Calculated properties

Compound & Space group & System & lab value & Method & Calculated minimum direct band gap [eV] \\
\hline
C$_{5}$P$_{4}$ & R3c, no. 161 & pressurized to 1.5 GPa & - & B3LYP & 3.518 \\
SrScAgTe3 & Cmcm & - & - & AM05 & 0.569 \\
ScSbSe3 & P21/m & -2% uniaxial strain along [100] & - & DD-RSH-CAM & 1.607 \\
CaF2 & Fm-3m & +3% biaxial strain in the (110) plane & unstrained CaF2 (Fm-3m): smallest direct gap 12.1 eV (far-UV reflectance) & HSE06 & 9.319 \\